| Crystal | Symmetry | System | observed | Theory | Remark | Result |
|---|---|---|---|---|---|---|
| Os2Ir | C2/m | on the lattice of Fe2Ir | - | v2-sregTM | doubtful: a control may not isolate what it is meant to, or may not be quite as described | DOS within ~0.2 eV of E_F 0.690 states/eV per atom |
| Zr3PtPdNiGa3 | P-62m | - | - | TM | doubtful: it includes the strain energy of another functional's geometry | E_f -0.83 eV atom⁻¹ |
| Cu2Bi2SnO4SeS | Cmcm | - | - | DFT-r2SCAN | - | volumetric mass density 8.406 g cm⁻³; average nearest-neighbor distance 2.320 Å; lattice parameter a 5.328 Å; b-axis lattice constant 23.38 Å; cell length c 5.320 Å; ⟨d⟩ from the Sn site to its 8 NNs 2.258 Å |
| Zr3VSe8 (zirconium vanadium selenide) | R-3m | - | - | r²SCAN+rVV10 | - | net magnetic moment μ 0.09 μB per atom |
| MgBePb2P4 (magnesium beryllium lead phosphide) | I-4 | - | - | DFT-PBEsol | - | E_f -0.03 eV atom⁻¹ |
| intermetallic YPd2Al | P6_3/mmc | (0001) biaxial strain, ε = +1% | - | DFT-PBEsol | - | DOS within ~0.2 eV of E_F 0.558 states/eV per atom; elastic strain energy 2.225 meV per atom; mean in-plane stress σ_∥ (positive = tensile) 2.011 GPa |
| Pd3Pt2Ni3 | R3m | at 8 GPa | - | DFT-r2SCAN | - | DOS within ~0.2 eV of E_F 0.610 states/eV per atom; spin polarization ratio near the Fermi energy -33.63 %; largest atomic spin magnetic moment 1.050 μ_B |
| AlB2-type CrB2 | P6/mmm | +0.5% [0001] uniaxial strain | unstrained CrB2 (P6/mmm): volume = 7.82 Å³/atom (diffraction) | SevenNet-l3i5 (machine-learned potential) | - | atomic volume 7.7 A^3/atom |
| W2Mo2CrC5 (tungsten molybdenum chromium carbide) | Amm2 | - | - | r²SCAN-L | - | DOS within ~0.2 eV of E_F 0.207 states/eV per atom |
| monoclinic BaBiO3 | C2/m | - | - | MACE-MPA-0 (machine-learned potential) | - | E_f -1.98 eV atom⁻¹ |
| Ge2MnSe4 | C2/m | up-up-down spin configuration | - | r²SCAN+rVV10 | - | largest atomic spin magnetic moment 3.607 μ_B |
| ZnMn2TiO6 (zinc manganese titanium oxide) | R3 | (0001) biaxial strain, ε = +1.5% | - | r²SCAN+rVV10 | doubtful | effective mass of electrons 2.34 mₑ |
| GaVO4 | Cmcm | +0.75% uniaxial strain along [100] | - | PET-OMat-S+D3(BJ) (machine-learned potential) | - | atomic volume 11.8 A^3/atom |
| ZrTiSe2Te2 | P3m1 | - | - | HSE06+D3(BJ) | doubtful: it includes the strain energy of another functional's geometry | E_f -1.14 eV atom⁻¹ |
| ZrSi3C2Ge2 | P-4m2 | - | - | PET-MAD-S 1.6 (machine-learned potential) | without LO-TO splitting | highest optical phonon frequency at Γ 846 cm-1 |
| Ag2CoNiAl4 | P4mm | - | - | PET-OMat-S (machine-learned potential) | - | isotropic shear modulus μ (Hill approximation) 31.71 GPa; polycrystalline Young's modulus (Hill) 86.98 GPa; C11 164.4 GPa; C12 88.43 GPa; C13 99.37 GPa; C33 123.2 GPa |
| intermetallic MgLa2Li3Al4 | P-4m2 | - | - | DFT-r2SCAN | - | E_f -0.17 eV atom⁻¹ |
| intermetallic Ta7Co6 | R-3m | under an applied pressure of 3 GPa | - | DFT-r2SCAN | - | volume change -1.195 % |
| InTeS | P2_1/c | - | - | MVS | - | reflectivity R(λ = 589 nm) 38.28 %; real refractive index (589 nm) 3.975; k at 589 nm 1.004; real refractive index (193 nm) 1.980; k at 193 nm 1.884 |
| B7NAs6 | I-4m2 | - | - | DFT-PBEsol | - | calculated lowest direct band-gap energy E_dir 0.196 eV |
| Rb2SnBr2I2 | I4/mmm | - | - | DFT-PBEsol | - | C13 5.79 GPa; C33 26.21 GPa; C44 2.52 GPa; VRH Poisson's ratio 0.329; v_L (polycrystal) 2.400 km s⁻¹; speed of sound (shear waves, polycrystal) 1.211 km s⁻¹ |
| SrCa5Ir2O12 (strontium calcium iridium oxide) | P1 | - | - | DFT-HSE06 | - | calculated band-gap energy 1.59 eV |
| RuAgF6 (ruthenium silver fluoride) | R-3 | +2.4% [0001] uniaxial strain | - | DFT-PBEsol | - | atomic volume 14.7 A^3/atom |
| intermetallic Hf2MnPt9 | P4/mmm | - | - | AM05 | - | DOS within ~0.4 eV of E_F 0.536 states/eV per atom; spin polarization ratio near the Fermi energy 21.37 %; largest atomic spin magnetic moment 3.880 μ_B |